First-principles data

Within PET-OMAD-S (machine-learned potential), PbSnCSi (space group Pm, #6) (2 + 2 superlattice) is found to have a volume of 22.2 Å³ per atom. Within GGA-PBEsol, Zn₂AuNi (space group P4/mmm, #123) is found to have a density of states within about 0.4 eV of the Fermi level of 0.383 states/eV per atom. CuAu-ordered Ga2AsP (space group P-4m2) (1 + 1 superlattice) was studied in PET-OMat-S+D3(BJ) (machine-learned potential), where its volume equals 21.5 Å³ per atom. Within GGA-PBE, rock-salt HfN (space group Fm-3m) is found to have a formation energy of -1.75 eV per atom. When it is measured, the formation enthalpy is -88.2 kcal/mol (B1, 298 K). Within LDA, a 2D form of GaTe (two layers, parallel, Te over Te) is found to have an electron affinity of 4.30 eV. Ca₂TeSe (space group P4/mmm, #123) (1 + 1 superlattice) was studied in GGA-PBEsol, where its volume equals 28.4 Å³ per atom. NiCoTe₄ (space group P-3m1, #164) (1 + 1 superlattice) was studied in r²SCAN, where its density of states within about 0.4 eV of the Fermi level equals 0.417 states/eV per atom. 2H-CuScO2 (space group P63/mmc) was studied in optB88-vdW (remark: doubtful), where its hole mass (harmonic mean over directions) equals 1.957 m_e. Within LDA, PtCoSi₂ (space group P4mm, #99) (remark: doubtful) is found to have a density of states within about 0.4 eV of the Fermi level of 0.479 states/eV per atom. Within PET-OMat-S (machine-learned potential), Heusler SnCo₂Ti is found to have a formation energy of -0.38 eV per atom. Measurements on it find a formation enthalpy of -154 kJ/mol (powder, 298 K, high-temperature direct synthesis calorimetry). A15 Mo3Ge (space group Pm-3n) was studied in LDA, where its formation energy equals -0.21 eV per atom. In experiments on Mo3Ge (Pm-3n), the formation enthalpy is -21 kJ/mol. Zn₃Mg₃S₂Se₄ (space group P-4m2, #115) (1 + 1 superlattice) was studied in r²SCAN, where its calculated band gap equals 2.56 eV. Mg₂PbHgSe₄ (space group P3m1, #156) (2 + 2 superlattice) was studied in MS2, where its formation energy equals -0.76 eV per atom. Within r²SCAN, InCuAuAg (space group Pmm2, #25) (2 + 2 superlattice) is found to have a density of states within about 0.4 eV of the Fermi level of 0.270 states/eV per atom. SnSi (space group R-3m, #166) was studied in GFN1-xTB (tight binding), where its volume equals 26.5 Å³ per atom. Within GGA-PBEsol, CuAu-ordered Ga₂SbAs (1 + 1 superlattice) is found to have a volume of 25.6 Å³ per atom.